compound  space group  system  functional  remark  result  measured
Zr3S2Se4  P3m1  -  rev-vdW-DF2  doubtful: the gap is so narrow that the bands may be inverted  electron effective mass 0.47 m_e  -
MnCaBaO₄  I4mm  lattice fixed to that of BaSrMnO₄  HISS  -  calculated band gap 2.68 eV  -
BiAs₅Se₆Te₃  P3m1  -  LDA  -  calculated smallest direct gap 0.303 eV  -
InAlB2As4  I-42m  -  HSE06  -  calculated band gap 1.02 eV  -
C14H24N2NiO15P4  C2/c  at 2 GPa  mBEEF  -  largest spin moment on one atom 1.677 μB  -
BaKAs  F-43m  lattice fixed to that of KBaSb  PET-MAD-S 1.6+D3(BJ) (machine-learned potential)  -  shear modulus (Hill average) 8.90 GPa; Young's modulus (Hill average) 21.75 GPa; elastic constant C11 36.00 GPa; elastic constant C12 1.52 GPa; elastic constant C44 5.53 GPa; Poisson's ratio (Hill average) 0.222  -
Sc₃O  P6₃/mcm  -  r2SCAN  without LO-TO splitting  highest zone-center phonon 550 cm-1  -
AgHg₃  Pmm2  lattice fixed to that of Au₃Ag  PBEsol  -  calculated band gap 0.00 eV  -
C₁₀H₆Se₂  P-1  +2% (001) biaxial strain  r2SCAN+D3(BJ)  -  energy relative to the unstrained cell 0.493 meV/atom; mean in-plane stress, positive in tension 0.339 GPa  -
Ac₂NOCl  P3m1  -  PBEsol  -  formation energy -2.42 eV/atom  -
Al₃Ga₃InAs₇  R3m  -  BLYP  -  calculated band gap 0.39 eV  -
BiKSSe  P2/m  -  HSE06  -  calculated band gap 1.89 eV  -
Mg₂PbSnSe₂Te₂  P3m1  -1% (0001) biaxial strain  HSE06  -  volume 31.5 Å³/atom  -
Zn₃Be₂Se₂Te₃  R3m  -  PET-OMat-S (machine-learned potential)  -  formation energy -0.49 eV/atom  -
Al₂CaAs₂  P6₃/mmc  -  GW (G0W0 from r2SCAN)  -  calculated band gap 1.05 eV  -
Pb₃SiO  Pm-3m  -  SCAN+rVV10  -  formation energy 0.00 eV/atom  -
GaIn₂AlN₄  I-4  -  PET-OMat-S (machine-learned potential)  -  volume 13.4 Å³/atom  -
MnCuS2  R-3m  on the lattice of MnPdS2  PBEsol+DMFT  -  largest lasting moment of a d shell in the paramagnet 1.931 μB; largest instantaneous moment of a d shell 2.460 μB  -
GaIn₄N₅  I-4  -1.2% (001) biaxial strain  r2SCAN  -  calculated smallest direct gap 0.186 eV  Ga0.2In0.8N (alloy, P63mc): band gap 0.98 eV (film, 10 K, photoluminescence)
GaAlIn₃PAs₄  C2  -4.5% biaxial (100) strain at constant perpendicular cell length  r2SCAN  -  energy relative to the unstrained cell 53.75 meV/atom; mean in-plane stress, positive in tension -8.209 GPa  -
Au₃AgNb₆  Amm2  -  PET-OMat-S (machine-learned potential)  without LO-TO splitting  highest zone-center phonon 228 cm-1  -
Co₃MoW₂  Pmm2  at 6 GPa  PBEsol  -  density of states within about 0.2 eV of the Fermi level 1.104 states/eV per atom  -
AgNa₂KO₂  I4/mmm  -  r2SCAN  -  electron effective mass 0.91 m_e  -
beryllium diphosphide  P2₁/c  +1% (010) biaxial strain  HSE06  -  calculated smallest direct gap 1.886 eV; energy relative to the unstrained cell 2.094 meV/atom; mean in-plane stress, positive in tension 2.040 GPa  -
CeCs₂I₆  Fm-3m  -  PBEsol+SOC  -  hole mass (harmonic mean over directions) 0.846 m_e  -
LuK₃H₂F₄  C2/m  -  PET-MAD-S 1.6 (machine-learned potential)  -  lowest optical phonon at the zone centre (negative if imaginary) 77.49 cm⁻¹  -
Ru3Ni2Al5  P2/m  -  LDA  -  density of states within about 0.2 eV of the Fermi level 0.226 states/eV per atom  -
Fe₈V  I4/mmm  -  r2SCAN  doubtful  magnetic moment 1.92 μB/atom  -
C₈H₁₂P₄  P-1  -  r2SCAN+rVV10  doubtful  hole mass (harmonic mean over directions) 1.297 m_e  -
LaAg3Sb2  P-3m1  +1.12% shear strain between [1-100] and [11-20]  HSE06  doubtful: the gap is so narrow that the bands may be crossed or inverted  calculated band gap 0.12 eV  -
xenon difluoride  I4/mmm  -  DD-PBE0  -  calculated band gap 7.22 eV  -
In₂Sc₆CN  P4/mmm  -  r2SCAN+rVV10  -  volume 18.2 Å³/atom  -